Calculated properties

Calculations on a substitutional phosphorus impurity at the selenium site in hafnium(IV) selenide (HfSe2) (P-3m1, #164) (25% P doping, -3% biaxial strain in the (0001) plane) with PBE+D3(BJ) yield a cell parameter a of 3.604 angstrom, a c of 5.919 angstrom, a ⟨dNN⟩ (dopant site, 3-fold coordination) of 2.586 angstrom and a volume change per atom of -3.532 %.
With PBEsol, we obtain for a substitutional nitrogen impurity at the oxygen site (next to 2 Cr and 1 Mn) in CrMnO4 (P21/m, #11) (6.25% N doping) a cell parameter a of 4.645 angstrom, a unit-cell edge length b of 2.854 angstrom, a c of 9.117 angstrom, a ⟨dNN⟩ (dopant site, 3-fold coordination) of 1.831 angstrom and a volume change per atom of -0.167 %.
With r2SCAN, we obtain for ZrTiSi4 (Amm2, #38) a cell parameter a of 3.612 angstrom, a unit-cell edge length b of 3.604 angstrom and a c of 14.27 angstrom.
Calculations on NbTi3Si4 (Pmmm, #47) with LDA yield a cell parameter a of 3.523 angstrom, a unit-cell edge length b of 4.261 angstrom and a c of 7.536 angstrom.
Calculations on SnSi2 (Cm, #8) with PBEsol yield a cell parameter a of 15.19 angstrom, a unit-cell edge length b of 4.083 angstrom and a c of 9.780 angstrom.
With PBEsol, we obtain for a substitutional copper impurity at the lithium site in LiMnAs (P4/nmm, #129) (on 1 of 8 sublattice sites) a cell parameter a of 4.049 angstrom, a c of 5.975 angstrom, a ⟨dNN⟩ (dopant site, 10-fold coordination) of 2.741 angstrom and a volume change per atom of -1.703 %.
With PBE, we obtain for a substitutional mercury impurity at the indium site in copper indium ditelluride (CuInTe2) (I-42d, #122) (on 1 of 8 sublattice sites) a cell parameter a of 6.274 angstrom, a c of 12.67 angstrom, a ⟨dNN⟩ (dopant site, 4-fold coordination) of 2.865 angstrom and a volume change per atom of -0.455 %.
Calculations on a substitutional sodium impurity at the strontium site in SrInAs (P3m1, #156) (11.1% Na doping) with PBEsol yield a cell parameter a of 4.260 angstrom, a c of 5.489 angstrom, a ⟨dNN⟩ (dopant site, 3-fold coordination) of 3.058 angstrom and a volume change per atom of -1.149 %.
With r2SCAN, we obtain for fluorite cadmium difluoride (Fm-3m, #225) a cell parameter a of 5.388 angstrom, a density ρ of 6.385 g/cm³, a ⟨dNN⟩ of 2.333 angstrom and an average distance between F and its 4 nearest neighbours of 2.333 angstrom. When CdF2 (Fm-3m) is measured, a = 5.39 Å (cF12) and the density is 6.33 g/cm³ (298 K).
Calculations on a substitutional selenium impurity at the nitrogen site in TaNbCN (P3m1, #156) (11.1% Se doping) with r2SCAN yield a cell parameter a of 3.032 angstrom, a c of 5.814 angstrom, a ⟨dNN⟩ (dopant site, 6-fold coordination) of 2.452 angstrom and a volume change per atom of 3.637 %.
Calculations on a substitutional aluminum impurity at the cadmium site (site 2 of 2) in MgCd2Zn3O6 (P3m1, #156) (on 1 of 6 sublattice sites) with PBE yield a cell parameter a of 3.382 angstrom, a c of 16.34 angstrom, a ⟨dNN⟩ (dopant site, 4-fold coordination) of 1.795 angstrom and a volume change per atom of -2.397 %.
Calculations on Al substituting for Cd in CdO (F-43m) (1 in 16) with r2SCAN yield a cell parameter a of 5.041 angstrom, a ⟨dNN⟩ (dopant site, 4-fold coordination) of 1.795 angstrom and a volume change per atom of -3.111 %.
With PBE, we obtain for a substitutional gallium impurity at the silicon site (next to 1 Mo, 5 Si and 4 W) in W3MoSi8 (Cmmm, #65) (on 1 of 24 sublattice sites) a cell parameter a of 4.564 angstrom, a unit-cell edge length b of 7.904 angstrom, a c of 9.126 angstrom, a ⟨dNN⟩ (dopant site, 10-fold coordination) of 2.659 angstrom and a volume change per atom of 0.486 %.
Calculations on a substitutional gallium impurity at the silicon site (site 7 of 7) in GeSi7 (R3m, #160) (on 1 of 28 sublattice sites) with PBEsol yield a cell parameter a of 3.860 angstrom, a c of 37.96 angstrom, a ⟨dNN⟩ (dopant site, 4-fold coordination) of 2.377 angstrom and a volume change per atom of 0.398 %.
With PBE, we obtain for S substituting for N (site 2 of 4) in In5GaN6 (Pmm2) (1 in 12) a cell parameter a of 3.559 angstrom, a unit-cell edge length b of 10.78 angstrom, a c of 5.024 angstrom, a ⟨dNN⟩ (dopant site, 4-fold coordination) of 2.514 angstrom and a volume change per atom of 4.985 %.
Calculations on yttrium orthoniobate (YNbO4) (I-4m2, #119) with PBEsol yield a cell parameter a of 3.990 angstrom, a c of 10.94 angstrom, a density ρ of 4.687 g/cm³, a ⟨dNN⟩ of 2.007 angstrom and an average distance between Nb and its 6 nearest neighbours of 1.995 angstrom. Experimentally, YNbO4 (β-fergusonite, C2/c) has a density of 5.57 g/cm³ (calculated from cell).
Calculations on Bi substituting for Se in Cd2SSe (P3m1) (1 in 9) with PBEsol yield a cell parameter a of 4.218 angstrom, a c of 6.975 angstrom, a ⟨dNN⟩ (dopant site, 4-fold coordination) of 2.801 angstrom and a volume change per atom of 1.427 %.
Calculations on barium metaantimonate (BaSb2O6) (P-31m, #162) with PBE yield a cell parameter a of 5.390 angstrom, a c of 5.841 angstrom, a density ρ of 5.387 g/cm³, a ⟨dNN⟩ of 2.105 angstrom and an average distance between Sb and its 6 nearest neighbours of 2.026 angstrom. In the lab, it shows a = 5.304, c = 5.76 Å (294 K, diffraction).
With r2SCAN, we obtain for tetragonal strontium tin oxide a cell parameter a of 5.685 angstrom, a c of 8.241 angstrom, a density ρ of 6.342 g/cm³, a ⟨dNN⟩ of 2.165 angstrom and an average distance between Sn and its 6 nearest neighbours of 2.056 angstrom. When SrSnO3 (perovskite, Pnma) is measured, the density is 6.434 g/cm³ (from unit-cell volume).
With r2SCAN, we obtain for PtPdSi (F-43m, #216) a cell parameter a of 5.692 angstrom.
Calculations on Ge2BiSbTe5 (Cm, #8) with PBEsol yield a cell parameter a of 13.47 angstrom, a unit-cell edge length b of 6.036 angstrom and a c of 9.486 angstrom.
Calculations on chalcopyrite silver selenogallate with PBE yield a cell parameter a of 6.046 angstrom, a c of 11.26 angstrom, a density ρ of 5.413 g/cm³, a ⟨dNN⟩ of 2.512 angstrom and an average distance between Ga and its 4 nearest neighbours of 2.461 angstrom. In experiments on it, a = 5.985, c = 10.9 Å (chalcopyrite, 298 K) and the density is 5.84 g/cm³ (chalcopyrite, X-ray).
With PBE, we obtain for Mn6Ga2CN (P4/mmm) a cell parameter a of 3.791 angstrom and a c of 7.582 angstrom.
Calculations on Cl substituting for S (site 1 of 2) in Al4TeSeS2 (P3m1) (1 in 8) with PBE+D3(BJ) yield a cell parameter a of 3.733 angstrom, a c of 16.17 angstrom, a ⟨dNN⟩ (dopant site, 3-fold coordination) of 2.628 angstrom and a volume change per atom of 0.609 %.
Calculations on Bi substituting for Sn in Sn2CSi (P-4m2) (1 in 16) with r2SCAN yield a cell parameter a of 3.928 angstrom, a c of 5.601 angstrom, a ⟨dNN⟩ (dopant site, 4-fold coordination) of 2.540 angstrom and a volume change per atom of 1.245 %.
Calculations on a substitutional tantalum impurity at the tungsten site in delta-tungsten mononitride (P-6m2, #187) (on 1 of 18 sublattice sites) with PBE yield a cell parameter a of 2.874 angstrom, a c of 2.902 angstrom, a ⟨dNN⟩ (dopant site, 6-fold coordination) of 2.199 angstrom and a volume change per atom of 0.295 %.
Calculations on ε-Ag3Sn with PBE yield a cell parameter a of 4.900 angstrom, a unit-cell edge length b of 6.062 angstrom, a c of 5.238 angstrom, a density ρ of 9.440 g/cm³, a ⟨dNN⟩ of 2.982 angstrom and a shortest interatomic distance of 2.973 angstrom. In the lab, Ag3Sn (Pmmn) shows a = 2.99, c = 4.81 Å (on the paper's own axes) and a density of 9.83 g/cm³ (aged filings).
Calculations on Ba2ZrSnO6 (P4/mmm, #123) with PBEsol yield a cell parameter a of 4.163 angstrom, a c of 8.256 angstrom, a density ρ of 6.737 g/cm³, a ⟨dNN⟩ of 2.237 angstrom and an average distance between Ba and its 12 nearest neighbours of 2.936 angstrom.
With PBEsol, we obtain for a substitutional scandium impurity at the niobium site (site 1 of 3) in TaNbC (P3m1, #156) (8.33% Sc doping) a cell parameter a of 3.105 angstrom, a c of 14.83 angstrom, a ⟨dNN⟩ (dopant site, 3-fold coordination) of 2.257 angstrom and a volume change per atom of 0.401 %.
Calculations on TaWMoS6 (Cm) with PBE+D3(BJ) yield a cell parameter a of 11.95 angstrom, a unit-cell edge length b of 3.210 angstrom, a c of 9.482 angstrom, a density ρ of 6.853 g/cm³, a ⟨dNN⟩ of 2.412 angstrom and an angle β between the conventional lattice vectors a and c of 119.5 °.
With r2SCAN, we obtain for antifluorite dimagnesium germanide (Fm-3m, #225) a cell parameter a of 6.367 angstrom. Experiment gives it a = 6.392 Å (fluorite type (C1)).
Calculations on a substitutional carbon impurity at the nitrogen site (site 1 of 2) in boron nitride (BN) (P-6m2, #187) (on 1 of 18 sublattice sites) with rev-vdW-DF2 yield a cell parameter a of 2.522 angstrom, a c of 6.457 angstrom, a ⟨dNN⟩ (dopant site, 3-fold coordination) of 1.506 angstrom and a volume change per atom of 0.518 %.